* intermetallic AlAgCu₂ (#10): PET-OMat-S (machine-learned potential) mean atomic volume 14.1 Å³ per atom
* H₂MnO₂, sheet, under an in-plane biaxial strain of +1%: PBE+D2 (remark: doubtful: the gap is so narrow that the bands may be crossed or inverted) theoretical band gap 0.03 eV
* lanthanum platinum tin oxide (La₂PtSnO₆) (#148): PBEsol enthalpy of formation -2.17 eV per atom
* gamma-trisilicon tetranitride: HSE06 theoretical minimum direct energy gap 4.778 eV [experimental value: band gap 4.8 eV (cubic spinel, powder, soft X-ray absorption and emission spectroscopy)]
* SnMgSTe (#160), -1.5% biaxial strain parallel to (0001): rev-vdW-DF2 (remark: doubtful: the gap is so narrow that the bands may be crossed or inverted) theoretical band gap 0.07 eV
* intermetallic PtCu₃Al₄ (#123), +3% biaxial strain parallel to (001): PBEsol mean atomic volume 13.8 Å³ per atom
* niobium tetratelluride (NbTe₄) (#124): PET-OMAD-S (machine-learned potential) mean atomic volume 28.7 Å³ per atom [experimental value: volume 27.67 Å³/atom (diffraction)]
* EuSrSiS₄ (#11): PBE+U theoretical band gap on the k-point mesh, which may exceed the true gap (0 if below 0.1 eV) 2.01 eV